Computed values

Q: What does r2SCAN+rVV10 give for LiCa3OsO6 (R-3c)?
A: The spin moment of Os is 1.30 μB.
In experiments on it, the ordered moment is 2.2 μB (for Os, neutron powder diffraction).

Task: estimate the AM05 result for beta-pyrochlore CsOs2O6.
Answer: spin moment of Os 0.00 μB

Q: What does BLYP give for C14 YOs2 (P63/mmc)?
A: The spin moment of Os is 0.00 μB.

Q: What does PBE0 give for LaOs2 (P63/mmc)?
A: The spin moment of Os is 0.00 μB.

Q: What does revTPSS give for ScOs2 (P6_3/mmc)?
A: The spin moment of Os is 0.00 μB.